First-principles data

With PBE+D3(BJ), we obtain for WTaSe2Te2 [P3m1] a volume of 22.6 Å³/atom.
With GGA-PBE, we obtain for ordered Sn0.5Si0.5O2 [Cmmm] (biaxially strained by +3% in the (001) plane) a calculated band gap of 1.71 eV.
With GGA-PBE, we obtain for the lithium copper titanium sulfide LiCuTi4S8 [F-43m] (uniaxial strain ∥ [111]: +2%) an energy relative to the unstrained cell of 2.063 meV/atom and a uniaxial stress, positive in tension of 1.821 GPa.
Calculations on Ba2FeTeO6 [P4/mmm] (P4/mmm order with 33% unlike pairs) with BLYP+U (remark: doubtful: it includes the strain energy of another functional's geometry) yield an energy relative to the Fm-3m order of 55.04 meV/atom.
Calculations on intermetallic NiPt [R-3m] with GGA-PBE yield a density of 15.53 g/cm³, a mean distance to the nearest neighbour of 2.639 Å, a lattice constant a of 2.717 Å, a lattice constant c of 12.73 Å and a shortest distance from Pt to another atom of 2.639 Å.
With r²SCAN, we obtain for the lutetium ruthenium boride LuRu3B2 [P6/mmm] (biaxially strained by -1.5% in the (0001) plane) a volume of 12.6 Å³/atom. In experiments on unstrained LuRu3B2 (P6/mmm), the volume is 12.88 Å³/atom (diffraction).
With GGA-PBE, we obtain for ordered GeS0.2Te0.8 [I4/mmm] (external pressure of 1 GPa) a change in volume of -1.970 %.
With HSE, we obtain for Zn4S3O [P3m1] (+1% biaxial strain in the (0001) plane) (remark: doubtful: it includes the strain energy of another functional's geometry) an energy relative to the unstrained cell of -2.573 meV/atom.